Task: estimate the r2SCAN result for a (112) slab of NiNbGe (Pnma, No. 62) (no spin).
Answer: surface formation energy 2.05 J/m^2

Q: What does r2SCAN give for Sr2YNbO6 (strontium yttrium niobate) (P21/c, No. 14)?
A: The average volume per atom is 14.1 Å3/atom.
Experimentally, it has a volume of 14.05 Å³/atom (293 K, diffraction).

Q: What does HSE06, as a correction to r2SCAN+rVV10 give for a (100) slab of Na2MoO4 (disodium molybdate) (Fd-3m, No. 227) (remark: about 0.7 eV more on a face of like energy)?
A: The ionization energy (HSE06) is 7.64 eV and the HSE06 electron affinity of the most stable surface is 1.64 eV.

Q: What does PBEsol give for Sc2N (R-3m)?
A: The theoretical band gap is 0.00 eV.

Q: What does r2SCAN give for Co15Mn2Ce2 (R-3m, No. 166)?
A: The density is 8.58 g/cm3, the decomposition energy (negative if stable) is 15 meV/atom, the E_coh is 4.56 eV/atom and the electronic DOS g(E_F) is 0.76 per eV per atom.

Q: What does r2SCAN give for a (151) slab of Sn4In2NiLu2 (Cmmm, No. 65) (no spin)?
A: The surface formation energy is 0.91 J/m^2.

Task: estimate the r2SCAN result for a (112) slab of MoUSi (Pnma, No. 62) (remark: on (112), next to Mo and U).
Answer: r²SCAN barrier height ΔE‡ for dissociating adsorbed H2 0.01 eV, dissociative chemisorption energy of H2 with fragments on neighbouring sites at the r²SCAN level -1.25 eV and H2 dissociation TS energy (r2SCAN) -0.66 eV

Task: estimate the r2SCAN result for trinickel diborate kotoite.
Answer: compression modulus 170 GPa